DFT results

At the PET-OMat-S (machine-learned potential) level, ordered Cd0.25Hg0.75Te (Amm2) shows a ΔE_f of -0.2 eV per atom.
At the DFT (PBEsol) level, Sc2AlSi2 (Immm) (remark: without LO-TO splitting) shows a highest Γ-point phonon frequency of 434 1/cm.
According to PET-MAD-S 1.6 (machine-learned potential), Sc4Ru3Pd (I41/amd) has an average volume per atom of 17 Å^3/atom.
At the r2SCAN meta-GGA level, Sc2ZrNiCu2Ga3 (Cm) shows a ΔE_f of -0.6 eV per atom.
At the HSE06 hybrid DFT level, NiAs-type TiS (pressure: 3 GPa) shows a mean magnitude of the group velocity on the Fermi surface of 3.282 10⁵ m/s.
At the r2SCAN meta-GGA level, Cr4IrRhSi2 (P-4m2) (remark: doubtful) shows a ΔE_f of -0.3 eV per atom.
According to DFT (PBEsol), Sc2S (P63mc) (at 3 GPa) has an average volume per atom of 19 Å^3/atom.
According to MACE-MPA-0 (machine-learned potential), NiAgRu6 (P2/m) has a frequency of the lowest Γ-point optical mode (negative values denote imaginary frequencies) of 64.25 1/cm.
According to HSE06+D3(BJ), ZrNAt (Pmmn) has a ΔE_f of -1.6 eV per atom.
When unstrained LaSO (Cmce) is measured, the volume is 19.43 Å³/atom (diffraction). According to PET-OMAD-S (machine-learned potential), LaSO (Cmce) (biaxially strained by -3.6% in the (010) plane) has an average volume per atom of 18 Å^3/atom.
At the r2SCAN meta-GGA level, LuCuNiGe2 (I-4m2) shows an optical reflectance for 589 nm light of 42.61 %, an index of refraction n for 589 nm light of 2.542, an extinction coefficient at 589 nm of 2.274, an index of refraction n for 193 nm light of 1.704 and an extinction coefficient at 193 nm of 2.338.
At the LDA (VWN) level, YPd5Al4 (P4/mmm) (remark: doubtful) shows a DOS within ~0.2 eV of E_F of 0.400 states/eV per atom.
At the WC level, V5Ru3 (P4/mmm) shows a DOS within ~0.2 eV of E_F of 1.102 states/eV per atom.
According to revTPSS, ordered HgSe0.5Te0.5 (Cm) has a calculated energy band gap of 0.0 eV.
At the r2SCAN meta-GGA level, Zn5CdS2Se4 (P1) shows a D_calc of 5.025 g/cc, a mean nearest-neighbor separation of 2.392 angstrom, an a-axis lattice constant of 6.911 angstrom, a cell parameter along the b axis of 6.912 angstrom, a cell parameter along the c axis of 6.931 angstrom and a ⟨d⟩ from the Zn site to its 4 NNs of 2.423 angstrom.
At the PET-OMat-S (machine-learned potential) level, MnFe2Co4Ni2 (P3m1) shows a G_H of 76.71 GPa, an aggregate Young's modulus Y (VRH) of 196.8 GPa, a second-order elastic constant C11 of 293.3 GPa, a second-order elastic constant C12 of 107.2 GPa, a second-order elastic constant C13 of 57.21 GPa and a second-order elastic constant C33 of 327.2 GPa.
According to HSEsol, Ta5VCr2 (I4/mmm) (biaxially strained by +3% in the (110) plane) has a calculated energy band gap of 0.0 eV.
At the r2SCAN meta-GGA level, Ni3AgIn4 (Im-3m) shows an a-axis lattice constant of 6.390 angstrom, a D_calc of 9.460 g/cc and a mean nearest-neighbor separation of 2.767 angstrom.
At the DFT (PBEsol) level, SrMgNiPdSi2 (P21/m) shows a calculated energy band gap of 0.0 eV.
According to DFT (PBEsol), In5GaP4Sb2 (Cm) has an average volume per atom of 27 Å^3/atom.
At the MACE-MPA-0 (machine-learned potential) level, ordered LaCd0.5Zn0.5BiO (P-4m2) shows a G_H of 15.93 GPa, an aggregate Young's modulus Y (VRH) of 42.69 GPa, a second-order elastic constant C11 of 78.67 GPa, a second-order elastic constant C12 of 44.96 GPa, a second-order elastic constant C13 of 31.60 GPa and a second-order elastic constant C33 of 47.97 GPa.
According to PET-OMat-S (machine-learned potential), RhBO3 (R-3c) has a frequency of the lowest Γ-point optical mode (negative values denote imaginary frequencies) of 250.3 1/cm.
At the OFR2 level, VCrIr6 (P4/mmm) shows a calculated energy band gap of 0.0 eV.
At the PET-MAD-S 1.6 (machine-learned potential) level, WIr5 (Amm2) (biaxially strained by -2.4% in the (100) plane) shows a ΔE vs. the undeformed cell of 31.46 meV per atom and an average in-plane normal stress (+ tensile, − compressive) of -15.60 GPa.